Simulation summary

Compound, Space group, System, Functional, Remark, Maximum zone-center phonon frequency (no LO-TO splitting) [cm-1], measured
Mg2Zn2S3Se, No. 156, +2% uniaxial strain along [11-20], DFT-PBEsol, without LO-TO splitting, 378, -
CoAuSn4, No. 123, -, DFT-PBEsol, without LO-TO splitting, 174, -
La3YLu2Se3S3, No. 8, -, DFT (r2SCAN), without LO-TO splitting, 296, -
SrMgAgSn2, No. 119, -3% uniaxial strain along [001], HSE03, without LO-TO splitting, 238, -
wolframite-type InVO4, P2/c, -1.5% biaxial strain in the (001) plane, DFT-PBEsol, without LO-TO splitting, 824, unstrained InVO4 (Cmcm): highest zone-centre phonon = 918 cm⁻¹ (Raman)
RhPd5, No. 123, -1% biaxial strain in the (100) plane, DFT (r2SCAN), without LO-TO splitting, 230, -
BaMn2Bi2, No. 139, at 1 GPa, DFT (r2SCAN), without LO-TO splitting, 189, -
Nb4Ir4Ga2BiSb, No. 82, -, HSEsol, without LO-TO splitting, 267, -
VB3, R-3m, -, hybrid DFT (HSE06), without LO-TO splitting, 945, -
TiRuNiAl, No. 99, -, DFT-PBEsol, without LO-TO splitting, 411, -
InN, F-43m, +0.8% biaxial strain in the (001) plane, AM05, without LO-TO splitting, 437, "InN (F-43m): highest zone-centre phonon = 457 cm⁻¹ (film, Raman scattering)"
beta-tellurium trioxide, -, -, PBEsol+D3(BJ), without LO-TO splitting, 808, -
B2AsP, No. 115, -, DFT-PBEsol, without LO-TO splitting, 756, -
Mg2ZnO3, No. 9, -, DFT-PBEsol, without LO-TO splitting, 540, -
MgBeZn2Te4, No. 160, -, DFT-PBEsol, without LO-TO splitting, 468, -
ScRuNiAl, No. 216, -, DFT (LDA), without LO-TO splitting, 315, -
Nb2CSi, No. 194, -, DFT-PBEsol, without LO-TO splitting, 620, -
Ni6AlAs, No. 123, -, PET-OMat-S (machine-learned potential), without LO-TO splitting, 327, -
LaYCo, Immm, +1.6% uniaxial strain along [100], DFT (r2SCAN), without LO-TO splitting, 179, -
MgZrCu4, No. 216, -, SevenNet-l3i5 (machine-learned potential), without LO-TO splitting, 311, -
HfAl2Si, I4/mmm, -, DFT (r2SCAN), without LO-TO splitting, 351, -
B3 beryllium sulfide, -, -1.5% biaxial strain in the (001) plane, DFT-PBEsol, without LO-TO splitting, 593, -
Y2ScZn3, No. 123, -, DFT-PBEsol, without LO-TO splitting, 194, -
SrNiAuCd, No. 160, -, hybrid DFT (HSE06), without LO-TO splitting, 179, -